DFT results

r2SCAN meta-GGA gives rhombohedral ULi6O6 [No. 166] ((0001)-plane biaxial strain: +2%) (remark: without LO-TO splitting) a highest phonon wavenumber at q = 0 (without LO–TO splitting) of 706 cm-1. rVV10 predicts that triclinic C8H6CrS4 [No. 2] (remark: without LO-TO splitting) has a highest phonon wavenumber at q = 0 (without LO–TO splitting) of 3164 cm-1. DFT (PBEsol) predicts that orthorhombic MnFe7 [No. 47] (remark: without LO-TO splitting) has a highest phonon wavenumber at q = 0 (without LO–TO splitting) of 340 cm-1. DFT (PBEsol) gives tetragonal GaZn2AuCa [No. 107] (remark: without LO-TO splitting) a highest phonon wavenumber at q = 0 (without LO–TO splitting) of 207 cm-1. HSE06 hybrid DFT gives hexagonal CuLaGe [No. 187] ((0001)-plane biaxial strain: +0.75%) (remark: without LO-TO splitting) a highest phonon wavenumber at q = 0 (without LO–TO splitting) of 202 cm-1. DFT (PBEsol) gives monoclinic W2ZrNbC4 [No. 10] (remark: without LO-TO splitting) a highest phonon wavenumber at q = 0 (without LO–TO splitting) of 702 cm-1. PET-MAD-S 1.6 (machine-learned potential) predicts that rhombohedral MgSiCl6 [No. 148] (remark: without LO-TO splitting) has a highest phonon wavenumber at q = 0 (without LO–TO splitting) of 387 cm-1. DFT (PBEsol) gives NbPd [P2/m] (remark: without LO-TO splitting) a highest phonon wavenumber at q = 0 (without LO–TO splitting) of 229 cm-1. PET-MAD-S 1.6+D3(BJ) (machine-learned potential) predicts that monoclinic Bi4SSeTe4 [No. 8] (remark: without LO-TO splitting) has a highest phonon wavenumber at q = 0 (without LO–TO splitting) of 211 cm-1. MACE-MPA-0 (machine-learned potential) predicts that tetragonal CoRh4La2As3 [No. 115] (remark: without LO-TO splitting) has a highest phonon wavenumber at q = 0 (without LO–TO splitting) of 224 cm-1. DFT (PBEsol) predicts that hexagonal PbFe2La [No. 194] (remark: without LO-TO splitting) has a highest phonon wavenumber at q = 0 (without LO–TO splitting) of 232 cm-1. DFT (PBEsol) gives rock-salt NaCl ((110)-plane biaxial strain: +0.75%) (remark: without LO-TO splitting) a highest phonon wavenumber at q = 0 (without LO–TO splitting) of 167 cm-1. As measured, NaCl (Fm-3m) has a highest zone-centre phonon of 164 cm⁻¹ (film, far-infrared transmission). HISS gives hexagonal ZrTaSe2 [No. 194] (remark: without LO-TO splitting) a highest phonon wavenumber at q = 0 (without LO–TO splitting) of 305 cm-1. PET-OMat-S (machine-learned potential) predicts that FeB2 [P6/mmm] (on the lattice of TaB2) (remark: without LO-TO splitting) has a highest phonon wavenumber at q = 0 (without LO–TO splitting) of 639 cm-1. r2SCAN meta-GGA predicts that orthorhombic Ag3BrI2 [No. 44] (remark: without LO-TO splitting) has a highest phonon wavenumber at q = 0 (without LO–TO splitting) of 127 cm-1. DFT (PBEsol) predicts that orthorhombic BiLa4Mg4P3O2 [No. 38] (remark: without LO-TO splitting) has a highest phonon wavenumber at q = 0 (without LO–TO splitting) of 385 cm-1.